{"compound": "Cr1 N2 Zr1", "space_group": "P-3m1", "method": "LAK", "remark": "not the ground state", "density of states N(E) averaged over approximately EF ± 0.2 eV [states/eV per atom]": 0.228, "average electron speed at the Fermi level [10⁵ m/s]": 5.619, "spin polarization near EF [%]": 19.10, "maximum local spin moment [Bohr magnetons]": 2.529}
{"compound": "Al1 Ga6 O12 Sc1", "space_group": "P1", "system": "biaxial ε∥ = +1.5%, (001) plane", "method": "DFT-PBE", "maximum distance from Ga to its first-shell neighbors [angstrom]": 2.370, "ε⊥ (normal to the (001) plane) [%]": -1.019}
{"compound": "B1 N5 Sc4", "space_group": "C2/m", "method": "DFT-PBEsol", "formation enthalpy [eV per atom]": -1.28}
{"compound": "Mn1 O2 Zn1", "space_group": "P3m1", "system": "+1.6% uniaxial strain parallel to [1-100]", "method": "DFT-PBEsol", "remark": "not the ground state", "⟨ε⊥⟩ [%]": -0.632}
{"compound": "cubic titanium dioxide", "space_group": "Fm-3m", "experiment": "TiO2 (rutile, P42/mnm): highest zone-centre phonon 826 cm⁻¹ (Raman-active B2g mode)", "method": "DFT (r2SCAN)", "remark": "without LO-TO splitting", "highest phonon wavenumber at q = 0 (without LO–TO splitting) [1/cm]": 592}
{"compound": "iridium monosilicide (IrSi)", "space_group": "Pm-3m", "method": "LDA (VWN)", "density of states N(E) averaged over approximately EF ± 0.2 eV [states/eV per atom]": 1.137, "average electron speed at the Fermi level [10⁵ m/s]": 3.473}
{"compound": "indium monoselenide (InSe)", "space_group": "P63/mmc", "method": "MS2", "remark": "doubtful", "average electron speed at the Fermi level [10⁵ m/s]": 6.303}
{"compound": "Au", "space_group": "Fm-3m", "system": "at 16 GPa", "experiment": "Au (fcc, Fm-3m) at ambient pressure: a = 4.079 Å (298 K, X-ray diffraction), density 19.29 g/cm³ (273 K)", "method": "DFT-PBEsol", "lattice parameter along the a axis [angstrom]": 3.981, "density [g/cm³]": 20.73, "mean distance to the closest neighbouring atom [angstrom]": 2.815, "min. Au–1NN distance [angstrom]": 2.815, "maximum distance from Au to its first-shell neighbors [angstrom]": 2.815, "volume change [%]": -7.135}
{"compound": "C2 Ge1 Sn3", "space_group": "I-4m2", "system": "+2% uniaxial strain parallel to [110]", "method": "DFT (r2SCAN)", "remark": "doubtful", "density of states N(E) averaged over approximately EF ± 0.2 eV [states/eV per atom]": 0.046}
{"compound": "Ge1 Ta1", "space_group": "I-4m2", "method": "DFT-PBEsol", "average volume per atom [Å^3/atom]": 17.5}
{"compound": "Fe4Co", "space_group": "Fmmm", "system": "+1% biaxial strain in the (001) plane", "method": "DFT-PBEsol", "average volume per atom [Å^3/atom]": 11.1}
{"compound": "Ag1 Li1 Nb1 O6 Sb1", "space_group": "R3", "method": "PBE0", "theoretical bandgap energy [eV]": 3.73}
{"compound": "TiZrO4", "space_group": "Cmmm", "experiment": "TiZrO4 (zirconium titanate, Zr/Ti disordered, Pbcn): highest zone-centre phonon 790 cm⁻¹ (powder, Raman spectroscopy)", "method": "DFT-PBEsol", "remark": "without LO-TO splitting", "highest phonon wavenumber at q = 0 (without LO–TO splitting) [1/cm]": 784}
{"compound": "diamond cubic silicon", "experiment": "bulk modulus 98.8 GPa (isothermal)", "method": "DFT-PBEsol", "B0 [GPa]": 94}
{"compound": "C3 Si1", "space_group": "R3m", "method": "DFT-PBE", "formation enthalpy [eV per atom]": 0.42}
{"compound": "Au2 Fe1 O4 Sc1", "space_group": "C2/m", "system": "biaxial ε∥ = +1%, (001) plane", "method": "PBE0", "magnetization M [Bohr magnetons per atom]": 0.00}